a (0 1 0)-oriented IrY₂Si₂ surface in C2/m (t_film = 8.3 Å) was studied in HISS (remark: doubtful: it includes the strain energy of another functional's geometry), where its E_surf equals 1.84 J/m^2.
Within GGA-PBEsol, Ga₅In₃P₄As₄ in Cm is found to have a V/N of 23.3 Å3/atom.
Within GW (G₀W₀@r2SCAN), the point defect Rh(V) in monazite-type lanthanum vanadate (site fraction 1/4) is found to have a computed widest gap in the density of states around EF of 2.881 eV and a computed E_gap (HOMO-LUMO) of 2.881 eV. As measured, undoped LaVO4 (monoclinic monazite, P21/c) has a band gap of 3.4 eV (powder, 300 K, diffuse reflectance).
The point defect Zn(Ni) (next to 4 Co, 4 Fe and 4 Ni) in Ni₄Co₂FeMn in P4mm (site fraction 1/16) was studied in r2SCAN+rVV10 (remark: doubtful: it includes the strain energy of another functional's geometry), where its substitution energy equals 0.06 eV.
Within HSE, a (1 0 0)-oriented GaAg₂BO₄ surface in I-4 (t_film = 4.8 Å) is found to have an ionization energy of 5.52 eV.
Within HSE12s, a (10-10)-oriented Ru₅W surface in P-62m (t_film = 8.2 Å) is found to have an average DOS within approximately ±0.2 eV of the Fermi level of 0.936 states/eV per atom.
The (001) surface of Rh2MoO6 in P42/mnm (18.0 Å film) was studied in HISS (remark: doubtful), where its electron affinity χ equals 3.37 eV.
A sheet of Mo₅Se₈Te₂ was studied in LDA, where its ionization energy equals 5.43 eV.
The point defect Nb(Ta) (11-fold site) in RuTaB in Pmma (site fraction 1/12) was studied in r²SCAN (remark: doubtful: the cells may differ in a second way, such as a distortion that only some of them made, so their differences needn't come from the stated change), where its substitution energy equals 0.06 eV.
Within GGA-PBEsol, a (1 0 0)-oriented Rh₂TiSi surface in I4/mmm (t_film = 5.9 Å) is found to have an E_surf of 2.42 J/m^2.
The neutral point defect V(S) (4-fold site) in AlKS₂ in C2 (32-atom supercell, elemental reference states) was studied in rMS-RPBEl (remark: doubtful: it includes the strain energy of another functional's geometry), where its E_f equals 3.25 eV.
Within HISS, a (11-20)-oriented BiLi₂CsBr₆ surface in R-3 (t_film = 10.4 Å) (remark: doubtful: it includes the strain energy of another functional's geometry) is found to have an E_surf of 0.15 J/m^2.
Within r2SCAN+rVV10, the (110) surface of Cd3ZnTe4 in Pmc21 (8.6 Å film) is found to have an ionization energy of 5.55 eV.
Within r2SCAN+rVV10, the point defect Se(P) (next to 1 Al and 3 Ga) in AlGa₆P₂As₅ in Cm (site fraction 1/6) is found to have a substitution energy of 0.88 eV.
CsCdTlCl6 in P312 was studied in r²SCAN, where its formation energy per atom equals -1.40 eV/atom.
Within GGA-PBEsol, a (11-20)-oriented Cu₃Pt₃Co surface in R3m (t_film = 4.0 Å) is found to have an E_surf of 2.19 J/m^2.
Within HSE, the neutral point defect V(Nb) (site 2 of 3) in Nb₅Ta₃ in P4/mmm (in the niobium-rich limit, using a cell of 32 atoms) (remark: doubtful: it includes the strain energy of another functional's geometry) is found to have an E_f of 3.18 eV.
Within r²SCAN, a (11-20)-oriented BiSn₃LiTe₅ surface in R3m (t_film = 6.6 Å) is found to have an E_surf of 0.37 J/m^2.
Within optPBE-vdW, the neutral point defect V(Hf) (site 1 of 2) in Hf₂CSn in R3m (supercell of 28 atoms) is found to have an average DOS within approximately ±0.4 eV of the Fermi level of 0.349 states/eV per atom.
Within PET-OMat-S (machine-learned potential), In₂Al₃P₃Sb₂ in Imm2 is found to have a shear modulus (VRH average) of 32.36 GPa, a VRH Young's modulus of 81.93 GPa, a maximum zone-centre vibrational frequency of the computational cell of 417.8 1/cm, a mixing enthalpy with respect to Imm2 In₅P₃Sb₂ and Imm2 Al₅P₃Sb₂ of 7.885 meV atom⁻¹, a Poisson's ratio (Hill) of 0.266 and an empirical Vickers hardness estimate of 4.887 GPa.
a (1 0 0)-oriented Zn₃Au₂Sc₂ surface in C2/m (t_film = 8.8 Å) was studied in r2SCAN+rVV10, where its E_surf equals 1.61 J/m^2.
Ni₂Co₄Fe in Cm was studied in GGA-PBEsol, where its net magnetic moment μ equals 1.43 μB per atom.
Within r²SCAN, Ga substituting for Al (site 1 of 2) in Co2NiCuAl4 in Amm2 (1 in 16) is found to have a substitution energy of 0.63 eV.
Within r²SCAN, the point defect Zn(Ag) in PtAg₂F₆ in R-3 (site fraction 1/8) is found to have a net spin magnetisation per cell of 1 μB and a maximum local spin moment of 0.225 μB.